How well do first-principles methods describe TmBi2O4Cl (P4/mmm)?

Lattice constant a: expt.: 3.833 Å (diffraction) | calculated: GGA-PBEsol 3.824 Å
Volume: expt.: 16.29 Å³/atom (diffraction) | calculated: GGA-PBEsol 16.16 Å³/atom; HSE 16.53 Å³/atom; r2SCAN+rVV10 16.1 Å³/atom; SevenNet-l3i5 (machine-learned potential) 16.94 Å³/atom; optB86b-vdW 16.39 Å³/atom; r²SCAN 16.4 Å³/atom
Lattice constant c: expt.: 8.868 Å (diffraction) | calculated: GGA-PBEsol 8.841 Å